{"compound": "barium lead titanium oxide (BaPbTi2O6)", "space_group": "I4mm", "method": "SevenNet-l3i5 (machine-learned potential)", "volume [Å^3/atom]": 14.4}
{"compound": "alpha-tungsten", "method": "PBE", "volume [Å^3/atom]": 16.1, "experiment": "volume = 15.85 Å³/atom (diffraction)"}
{"compound": "face-centered cubic tin", "method": "r2SCAN", "volume [Å^3/atom]": 27.4, "experiment": "Sn (I41/amd): volume = 27.05 Å³/atom (diffraction)"}
{"compound": "potassium rubidium tin oxide (KRbSn2O3)", "space_group": "R-3m", "method": "SCAN", "volume [Å^3/atom]": 22.1}
{"compound": "WMo3S8", "space_group": "Pmm2", "method": "rev-vdW-DF2", "volume [Å^3/atom]": 17.9}
{"compound": "molybdenum niobium oxide (MoNbO4)", "space_group": "P-421m", "method": "LDA", "volume [Å^3/atom]": 11.1}
{"compound": "rhombohedral barium titanium oxide", "method": "rigid-ion Morse (force field)", "remark": "doubtful", "volume [Å^3/atom]": 12.8, "experiment": "volume = 12.84 Å³/atom (diffraction)"}
{"compound": "AlGa2As3", "space_group": "I-4m2", "method": "PBE+D3", "volume [Å^3/atom]": 23.3}
{"compound": "Ga2PSb", "space_group": "Pmn21", "method": "MACE-MPA-0 (machine-learned potential)", "volume [Å^3/atom]": 25.1}
{"compound": "silicon dioxide (SiO2)", "space_group": "I-4", "method": "PBE", "volume [Å^3/atom]": 16.5, "experiment": "SiO2 (P3221): volume = 12.58 Å³/atom (298 K, diffraction)"}
{"compound": "GaBNP", "space_group": "R3m", "method": "PBE", "volume [Å^3/atom]": 12.0}
{"compound": "barium strontium tin oxide (BaSr2Sn3O9)", "space_group": "P-3m1", "method": "rigid-ion Morse (force field)", "volume [Å^3/atom]": 13.7}
{"compound": "tungsten molybdenum sulfide (WMo2S6)", "space_group": "Cm", "method": "MACE-MPA-0+D3(BJ) (machine-learned potential)", "volume [Å^3/atom]": 17.6}
{"compound": "Ti2CN", "space_group": "P4/mmm", "method": "PBEsol", "volume [Å^3/atom]": 9.6}
{"compound": "lithium tantalum niobium oxide (Li2TaNbO6)", "space_group": "R3", "method": "PBE", "volume [Å^3/atom]": 10.9}
{"compound": "palladium zirconium silicide (Pd4ZrSi)", "space_group": "P-6", "method": "PBE", "volume [Å^3/atom]": 15.9}
{"compound": "SnPbSe2", "space_group": "P4/mmm", "method": "PBE", "volume [Å^3/atom]": 29.0}
{"compound": "yttrium scandium nitride (YSc4N5)", "space_group": "I4/m", "method": "MACE-MPA-0 (machine-learned potential)", "volume [Å^3/atom]": 12.2}
{"compound": "CsCl-type RuTi", "method": "SevenNet-0 (machine-learned potential)", "volume [Å^3/atom]": 14.7, "experiment": "volume = 14.42 Å³/atom (diffraction)"}
{"compound": "tungsten molybdenum germanide (W2MoGe6)", "space_group": "C222", "method": "PBE", "volume [Å^3/atom]": 15.6}
{"compound": "tungsten molybdenum oxide (WMoO4)", "space_group": "Cm", "method": "PBE+D3(BJ)", "volume [Å^3/atom]": 11.5}
{"compound": "CsCl-type ruthenium aluminide", "method": "WC", "volume [Å^3/atom]": 13.3, "experiment": "volume = 13.39 Å³/atom (diffraction)"}
{"compound": "titanium niobium carbide (TiNbC2)", "space_group": "R-3m", "method": "PBEsol", "volume [Å^3/atom]": 10.5}
{"compound": "TiVSi4", "space_group": "F222", "method": "SevenNet-0 (machine-learned potential)", "volume [Å^3/atom]": 13.5}